Calculated properties

Compound	Symmetry	Case	Method	Remark	Result	expt.
BeCdGe2P4	I-4	-	r²SCAN	-	shear modulus of elasticity 51 GPa; Young's modulus of elasticity 127 GPa	-
tetragonal Cd2S4Si	I-4, No. 82	carriers: both	a model fitted to full electron-phonon transport (PBEsol, on bands fitted to HSE06's)	-	n-type PF_max (averaged over directions, model fitted to full electron-phonon matrix elements) 3.9 μW/(cm K²)	-
TaMoN	P4/nmm	-	r2SCAN, from the optical spectrum	-	intraband plasma frequency 5.53 eV	-
rhombohedral magnesium hafnate	R-3, No. 148	-	a fit to the RPA's screening (on r2SCAN's bands)	-	range-separation parameter μ 1.45 Å⁻¹	-
rutile TiO2	P42/mnm	-	r²SCAN	-	calculated Kane energy EP of the lowest direct interband transition 0.00 eV	-
rhombohedral La3O3Se	R-3, No. 148	(11-23) surface	r²SCAN	-	VBM depth below vacuum 2.35 eV	-
orthorhombic terbium osmium boride Tb3OsB7	Cmcm, No. 63	-	r²SCAN	-	density ρ 9.46 g/cm^3; energy relative to the most stable decomposition products -9 meV per atom; density of states at the Fermi level 0.14 per eV per atom	-
Ba4Zn3Ga5	P-6m2	-	r²SCAN	-	E_f -0.43 eV per atom	-
orthorhombic C2NTi3	Immm, No. 71	-	r²SCAN	-	ω_log (r2SCAN) 45.8 meV; clean-limit London penetration depth (r2SCAN) 43 nm; intrinsic coherence length ξ0 from r²SCAN 1265 nm; r2SCAN-calculated λ × mean-squared phonon energy 1125 meV²	-
Sc2Zr3N4	C2/m	-	isotropic Eliashberg theory in r2SCAN	-	superconducting critical temperature Tc from the isotropic Eliashberg equations 2.5 K	-
orthorhombic Dy2Tl intermetallic	Pmmn, No. 59	(0 0 1) surface	r²SCAN	-	surface energy γ 1.12 J/m^2	-
T2-Al2C2Mg	-	-	r2SCAN+rVV10	-	LTC in the direction of easiest heat flow at 300 K from the phonon Boltzmann equation at the r2SCAN level 22.70 W m-1 K-1	-
Ag4Se5S	Pmmn	-	r²SCAN	-	magnetization M 0.00 μ_B/atom	-
tetragonal calcium lanthanum silver fluoride Ca2LaAgF8	I4/mmm, No. 139	(1 1 1) surface	r²SCAN	-	surface energy γ 0.56 J/m^2	-
Bi3InSe6	R3m	-	HSE06+D3	-	atomic volume 26.4 Å³/atom	-
CdI2-type germanium disulfide	-	-	Boltzmann equation in r2SCAN+rVV10	-	fractional contribution of intermode tunnelling to κph at T = 300 K from the phonon Boltzmann equation in r2SCAN 1.00 %; r2SCAN Boltzmann-transport lattice thermal conductivity anisotropy (highest/lowest direction) at 300 K 5.77; lattice contribution to the thermal conductivity along the least conducting axis at 300 K, calculated by solving the BTE with the r²SCAN functional 2.10 W m-1 K-1; mean phonon Γ/ω at 300 K (r2SCAN BTE) 2.40 %; average lattice thermal conductivity at 300 K from the Boltzmann transport equation with r2SCAN 8.78 W m-1 K-1	-
monoclinic O13P3Ti3	P2_1/m, No. 11	-	r²SCAN	-	largest local moment 0.63 Bohr magnetons; saturation magnetization 0.00 T; energy by which FM order is favored over the best competing order -35 meV per magnetic atom	-
SnSb4Se5S2	P-3m1	-	r2SCAN+rVV10	-	shear modulus of elasticity 23.3 GPa; Young's modulus of elasticity 58 GPa	-
Y6MoO12	R-3	-	HSE	-	magnetization M 0.00 μ_B/atom	-
aluminum antimonide	-	-	HSE	-	calculated Eg^dir 2.24 eV	smallest direct gap = 2.3 eV (300 K)
W2O3I4	C2/m	-	r2SCAN+D4	the magnetic order is undecided	magnetization M 0.05 μ_B/atom	-
tetragonal BaAu4Ga4 intermetallic	I4/m, No. 87	-	r²SCAN	-	electrical resistivity of a square nanowire 8 nm wide at 300 K (r2SCAN) 43.0 μΩ cm	-
Li2CdGeS4	Pmn21	-	HSE	-	calculated band-gap energy 3.51 eV	band gap = 3.15 eV
Zr3Tc2Zn	P-3m1	-	r²SCAN	-	E_f -0.42 eV per atom	-